{"compound": "PbGe2Se3", "space_group": "P21/m", "system": "on the lattice of PbSn2Se3", "method": "HSE06 hybrid DFT", "computed band gap [eV]": 0.59}
{"compound": "Mg3N2", "space_group": "R-3c", "experimental value": "Mg3N2 (Ia-3): band gap 2.8 eV", "method": "DFT-LDA", "computed band gap [eV]": 1.38}
{"compound": "Gd4BiSbN4", "space_group": "P4/mmm", "system": "on the lattice of Gd4BiSbO4", "method": "GGA-PBEsol", "computed band gap [eV]": 0.00}
{"compound": "Mn2MoN", "space_group": "R3m", "system": "+2% biaxial strain in the (11-20) plane, other dimensions held", "method": "HSE06 hybrid DFT", "computed band gap [eV]": 0.00}
{"compound": "HfZnGa2", "space_group": "P4/mmm", "method": "HSEsol", "computed band gap [eV]": 0.00}
{"compound": "Ca3FeRuO8", "space_group": "R3m", "method": "GGA-PBEsol", "computed band gap [eV]": 0.00}
{"compound": "Y3ZnN", "space_group": "P4/mmm", "method": "HSE06 hybrid DFT", "computed band gap [eV]": 0.00}
{"compound": "Sb4SSe3Te2", "space_group": "R3m", "system": "-3% (0001) biaxial strain, out-of-plane dimension fixed", "method": "HSE06+D3", "computed band gap [eV]": 0.46}
{"compound": "carbon disulfide (CS2)", "space_group": "P42/mnm", "system": "external pressure of 2 GPa", "method": "GLLB-SC", "computed band gap [eV]": 3.84}
{"compound": "C24H20ClNO2S2", "space_group": "P-1", "method": "M08-SO", "computed band gap [eV]": 3.27}
{"compound": "AgCu2Sn4", "space_group": "C2/m", "system": "with the lattice vectors of NiCu2Sn4", "method": "BEEF-vdW", "computed band gap [eV]": 0.00}
{"compound": "Cd2Hg2SeTe3", "space_group": "Amm2", "method": "HSE06 hybrid DFT", "computed band gap [eV]": 0.43}
{"compound": "Co4Ga3Al", "space_group": "R-3m", "system": "external pressure of 3 GPa", "method": "HSE06 hybrid DFT", "computed band gap [eV]": 0.00}
{"compound": "CuSe", "space_group": "C2/m", "method": "r2SCAN meta-GGA", "computed band gap [eV]": 0.00}
{"compound": "SnS2O8", "space_group": "C2/m", "method": "r2SCAN+rVV10", "computed band gap [eV]": 3.68}
{"compound": "C4H4GaI3N2", "space_group": "P-1", "system": "-3.6% (010) biaxial strain, out-of-plane dimension fixed", "method": "HSE06+D3(BJ)", "computed band gap [eV]": 3.22}